First-principles data

## Li4Sr3SnGeN6 (space group Cm)
HSE06 results
density: 4.598 g/cm³
mean distance to the nearest neighbour: 2.075 Å
lattice constant a: 6.146 Å
lattice constant b: 10.40 Å
lattice constant c: 6.401 Å
β of the conventional cell: 92.72 °

## rubidium tin hydride (RbSnH) (space group P2<sub>1</sub>/m)
r2SCAN results
density: 3.705 g/cm³
mean distance to the nearest neighbour: 2.146 Å
lattice constant a: 5.668 Å
lattice constant b: 4.682 Å
lattice constant c: 7.476 Å
β of the conventional cell: 112.0 °

## tungsten molybdenum silicide (WMoSi<sub>2</sub>) (space group Imm2)
r2SCAN results
density: 9.423 g/cm³
mean distance to the nearest neighbour: 2.510 Å
lattice constant a: 3.127 Å
lattice constant b: 6.980 Å
lattice constant c: 5.425 Å
mean distance from the Mo site to its 12 nearest neighbours: 2.821 Å

## potassium lithium thallium iodide (K<sub>2</sub>LiTlI<sub>4</sub>) (space group P2/m)
r2SCAN results
density: 4.084 g/cm³
mean distance to the nearest neighbour: 3.310 Å
lattice constant a: 8.358 Å
lattice constant b: 4.843 Å
lattice constant c: 8.468 Å
β of the conventional cell: 109.0 °

## intermetallic Mo<sub>2</sub>NiRh (space group Cmmm)
r2SCAN results
density: 10.65 g/cm³
mean distance to the nearest neighbour: 2.654 Å
lattice constant a: 5.308 Å
lattice constant b: 7.743 Å
lattice constant c: 2.682 Å
mean distance from the Ni site to its 12 nearest neighbours: 2.691 Å

## CrZrCN (space group R3m)
r2SCAN results
remark: not the ground state
density: 6.441 g/cm³
mean distance to the nearest neighbour: 2.179 Å
lattice constant a: 3.190 Å
lattice constant c: 14.85 Å
mean distance from the Cr site to its 6 nearest neighbours: 2.176 Å

## titanium diantimonide (space group I4/mmm)
r2SCAN results
density: 7.557 g/cm³
mean distance to the nearest neighbour: 2.945 Å
lattice constant a: 3.664 Å
lattice constant c: 9.537 Å
mean distance from the Ti site to its 10 nearest neighbours: 3.042 Å

## intermetallic TiMoRu<sub>2</sub> (space group Cmcm)
r2SCAN results
density: 9.878 g/cm³
mean distance to the nearest neighbour: 2.588 Å
lattice constant a: 6.599 Å
lattice constant b: 8.420 Å
lattice constant c: 4.187 Å
mean distance from the Mo site to its 8 nearest neighbours: 2.711 Å

## AuGeAs (space group R3m)
r2SCAN results
density: 7.876 g/cm³
mean distance to the nearest neighbour: 2.416 Å
lattice constant a: 3.744 Å
lattice constant c: 17.95 Å
mean distance from the Ge site to its 4 nearest neighbours: 2.431 Å

## L21 TiNi<sub>2</sub>Ga
r2SCAN results
density: 7.866 g/cm³
mean distance to the nearest neighbour: 2.526 Å
lattice constant a: 5.833 Å
mean distance from the Ti site to its 8 nearest neighbours: 2.526 Å
observed: a = 5.88 Å (diffraction)

## magnesium sulfide (space group R3m)
r2SCAN results
density: 2.063 g/cm³
mean distance to the nearest neighbour: 2.450 Å
lattice constant a: 4.019 Å
lattice constant c: 29.20 Å
mean distance from the Mg site to its 4 nearest neighbours: 2.452 Å
observed: MgS (cubic, Fm-3m): density = 2.68 g/cm³ (theoretical density)

## Zr2GaC (space group R3m)
r2SCAN results
density: 6.437 g/cm³
mean distance to the nearest neighbour: 2.468 Å
lattice constant a: 3.317 Å
lattice constant c: 21.46 Å
mean distance from the Zr site to its 3 nearest neighbours: 2.296 Å

## beryllium mercury sulfide (BeHg<sub>3</sub>S<sub>4</sub>) (space group P-43m)
r2SCAN results
density: 6.789 g/cm³
mean distance to the nearest neighbour: 2.302 Å
lattice constant a: 5.654 Å
mean distance from Be to its 4 nearest neighbours: 2.143 Å
mean distance from Hg to its 4 nearest neighbours: 2.567 Å

## intermetallic LaLu<sub>2</sub>In<sub>3</sub> (space group P4/mmm)
PBEsol results
density: 8.971 g/cm³
mean distance to the nearest neighbour: 3.183 Å
lattice constant a: 3.684 Å
lattice constant c: 11.37 Å
mean distance from the Lu site to its 8 nearest neighbours: 3.146 Å

## InSeF (space group P6<sub>3</sub>mc)
r2SCAN results
density: 6.202 g/cm³
mean distance to the nearest neighbour: 2.513 Å
lattice constant a: 4.052 Å
lattice constant c: 8.012 Å
mean distance from the In site to its 3 nearest neighbours: 2.427 Å

## Cu2ScAlS4 (space group I-42m)
r2SCAN results
density: 3.477 g/cm³
mean distance to the nearest neighbour: 2.298 Å
lattice constant a: 5.491 Å
lattice constant c: 10.37 Å
mean distance from the Sc site to its 4 nearest neighbours: 2.464 Å

## Al<sub>4</sub>PAs<sub>2</sub>Sb (space group P-42m)
r2SCAN results
density: 3.582 g/cm³
mean distance to the nearest neighbour: 2.456 Å
lattice constant a: 5.754 Å
lattice constant c: 5.749 Å
mean distance from the Al site to its 4 nearest neighbours: 2.492 Å

## δ-Ni<sub>2</sub>Al<sub>3</sub>
r2SCAN results
density: 4.873 g/cm³
mean distance to the nearest neighbour: 2.421 Å
lattice constant a: 4.001 Å
lattice constant c: 4.874 Å
mean distance from the Ni site to its 11 nearest neighbours: 2.529 Å
observed: density = 4.76 g/cm³ (hexagonal), a = 4.04 Å (δ, hP5)

## CaMgSbCl (space group R-3m)
HSE06+D3 results
density: 3.425 g/cm³
mean distance to the nearest neighbour: 2.835 Å
lattice constant a: 4.608 Å
lattice constant c: 35.05 Å
mean distance from the Sb site to its 7 nearest neighbours: 3.028 Å

## HgCd<sub>3</sub>S<sub>2</sub>Te<sub>2</sub> (space group P3m1)
r2SCAN results
density: 5.892 g/cm³
mean distance to the nearest neighbour: 2.629 Å
lattice constant a: 4.397 Å
lattice constant c: 14.43 Å
mean distance from the Cd site to its 4 nearest neighbours: 2.695 Å

## iron cobalt aluminum silicide (Fe<sub>4</sub>Co<sub>2</sub>Al<sub>3</sub>Si<sub>3</sub>) (space group Imm2)
r2SCAN results
density: 6.599 g/cm³
mean distance to the nearest neighbour: 2.385 Å
lattice constant a: 3.917 Å
lattice constant b: 11.75 Å
lattice constant c: 5.540 Å
mean distance from Co to its 8 nearest neighbours: 2.407 Å

## magnesium chromium chloride (MgCrCl<sub>6</sub>) (space group R-3)
PBEsol results
density: 2.894 g/cm³
mean distance to the nearest neighbour: 2.306 Å
lattice constant a: 5.975 Å
lattice constant c: 16.09 Å
mean distance from the Cl site to its 2 nearest neighbours: 2.390 Å

## strontium manganese tin germanide (Sr<sub>4</sub>Mn<sub>4</sub>SnGe<sub>3</sub>) (space group I4mm)
PBEsol results
remark: not the ground state
density: 5.316 g/cm³
mean distance to the nearest neighbour: 2.782 Å
lattice constant a: 6.214 Å
lattice constant c: 14.67 Å
mean distance from Sn to its 4 nearest neighbours: 2.734 Å
mean distance from Ge to its 4 nearest neighbours: 2.538 Å

## calcium silver silicide (Ca<sub>2</sub>AgSi) (space group Fm-3m)
r2SCAN results
density: 3.777 g/cm³
mean distance to the nearest neighbour: 3.136 Å
lattice constant a: 7.243 Å
mean distance from the Ca site to its 8 nearest neighbours: 3.136 Å